| formula | symmetry | case | theory | V/N [A^3/atom] | observed |
|---|---|---|---|---|---|
| BNO4 | P3121 | - | HSE06 | 7.5 | - |
| Tl2O | P-4m2 | - | rev-vdW-DF2 | 25.1 | Tl2O (R-3m): volume = 22.51 Å³/atom (diffraction) |
| Mn3Cu3O8 | Imm2 | - | r²SCAN+U | 10.4 | - |
| SnNi5Te2 | I4/mmm | - | PBE | 17.9 | - |
| Pt3La2Ge5 | Cmc2_1 | - | r²SCAN | 19.6 | - |
| CuLu2PS2 | C2/m | - | r²SCAN | 20.2 | - |
| Ni7O8 | P4/mmm | - | r²SCAN+U+rVV10 | 9.3 | - |
| Cu3YSe3 | R-3 | - | HSE06 | 20.1 | - |
| TbOBr | P4/nmm | - | PBE | 23.5 | - |
| TaBS | P-3m1 | - | r²SCAN+rVV10 | 14.0 | - |
| LuOCl | R-3m | - | r²SCAN+D4 | 18.4 | - |
| CrAlBe3N5 | P2_1 | - | r²SCAN | 8.7 | - |
| AgBi2O2I3 | C2221 | - | r²SCAN+rVV10 | 26.4 | - |
| Tl5BiO4 | P-1 | no spin | r²SCAN | 23.8 | - |
| ReNbCl6 | Fm-3m | - | r²SCAN | 28.6 | - |
| ReCoCl6 | P312 | - | r²SCAN+U+rVV10 | 23.3 | - |
| Cu2CsAsO4 | I4/mcm | - | r²SCAN | 20.9 | - |
| Mn3K2S4 | C222 | - | PBE | 22.7 | - |
| NdLiS2 | P4/mmm | - | r²SCAN | 22.5 | - |
| Y2YbBaO5 | Cmcm | - | PBE | 15.7 | - |
| MnNaCsF5 | Amm2 | - | r²SCAN+U | 18.6 | - |
| Fe2CuNa3O6 | R-3m | - | r²SCAN+U | 10.5 | - |
| Ba2TeCl3 | I4/mmm | - | r²SCAN | 35.1 | - |
| S18Cl2 | C2 | - | r²SCAN+D4 | 26.7 | - |